Simulation summary

According to rev-vdW-DF2, monoclinic CoMoS₂Se₂ [Cm] has a cell volume per atom of 18.2 Å³/atom.
At the DFT (PBEsol) level, hexagonal Zr₅CuSn₃ [P6₃/mcm] shows a cell volume per atom of 20.5 Å³/atom.
According to DFT (PBEsol), TiTa2N3 [I4/mmm] has a cell volume per atom of 10.2 Å³/atom.
According to MACE-MPA-0 (machine-learned potential), tetragonal Ru₃RhAl₄ [P4/mmm] (P4/mmm order with 33% unlike pairs) has a cell volume per atom of 13.6 Å³/atom.
In experiments on Ag (P63/mmc), the volume is 17.81 Å³/atom (diffraction). According to DFT (PBE), hexagonal close-packed Ag has a cell volume per atom of 17.8 Å³/atom.
According to PET-OMat-S (machine-learned potential), tetragonal MnCo₃ [P4/mmm] has a cell volume per atom of 11.4 Å³/atom.
At the SevenNet-0 (machine-learned potential) level, GeSc2Se2Te2 [Pmm2] (+1.5% biaxial strain in the (010) plane) shows a cell volume per atom of 27.4 Å³/atom.
At the AM05 level, cubic VCl [Fm3̄m] (remark: not the ground state) shows a cell volume per atom of 16.9 Å³/atom.
Experiment gives Li2PdAl (F-43m) a volume of 13.72 Å³/atom (diffraction). At the MACE-MPA-0 (machine-learned potential) level, cubic Li₂PdAl [F4̄3m] shows a cell volume per atom of 14.1 Å³/atom.
According to DFT (PBEsol), orthorhombic PbSiCSn [Pmm2] has a cell volume per atom of 22.2 Å³/atom.
When SrTiO3 (Pm-3m) is measured, the volume is 11.91 Å³/atom (diffraction). At the MACE-MPA-0 (machine-learned potential) level, tetragonal SrTiO₃ [P4mm] shows a cell volume per atom of 12.3 Å³/atom.
Experiment gives unstrained CoFe (Pm-3m) a volume of 11.66 Å³/atom (diffraction). At the MACE-MPA-0 (machine-learned potential) level, B2 CoFe (-2% biaxial strain in the (001) plane) shows a cell volume per atom of 11.5 Å³/atom.
Experimentally, Ta2O5 (Pmmm) at ambient pressure has a volume of 12.73 Å³/atom (diffraction). At the DFT (PBE) level, orthorhombic Ta₂O₅ [Pmmn] (at 12 GPa) shows a cell volume per atom of 13.5 Å³/atom.
According to MACE-MPA-0 (machine-learned potential), monoclinic Ge₂SiN₄ [P2₁/m] (+3% biaxial strain in the (001) plane) has a cell volume per atom of 12.4 Å³/atom.
According to PET-OMAD-S (machine-learned potential), Mo2Ru2CN3 [P3m1] (at 12 GPa) has a cell volume per atom of 9.7 Å³/atom.
According to DFT (PBE), tetragonal Cd₂STe [P4/mmm] has a cell volume per atom of 24.9 Å³/atom.
According to DFT (PBEsol), hexagonal Ta₃Ru₃Ge₂Si [P6̄] has a cell volume per atom of 14.9 Å³/atom.
According to MACE-MPA-0 (machine-learned potential), trigonal Pd₃AgCuIn [P3m1] has a cell volume per atom of 16.1 Å³/atom.
At the DFT (PBE) level, hexagonal AgIn [P6̄m2] (+1.5% biaxial strain in the (0001) plane) shows a cell volume per atom of 21.8 Å³/atom.
According to DFT (PBE), CuBiBr4 [Cmmm] (remark: doubtful) has a cell volume per atom of 32.2 Å³/atom.
At the DFT (r2SCAN) level, monoclinic TaNbCN [Pm] (-1.5% uniaxial strain along [100]) shows a cell volume per atom of 13.5 Å³/atom.
At the CHGNet 0.3.0 (machine-learned potential) level, GaAl2P3 [Cm] (+1.5% uniaxial strain along [001]) shows a cell volume per atom of 21.0 Å³/atom.
According to DFT (PBE), trigonal Li₂FeP₂Te₆ [P312] has a cell volume per atom of 27.0 Å³/atom.
At the GFN1-xTB (tight binding) level, orthorhombic Al₄NAs₃ [Amm2] (remark: doubtful: it relaxed to a cell whose proportions differ from the given one's by over 8%) shows a cell volume per atom of 18.3 Å³/atom.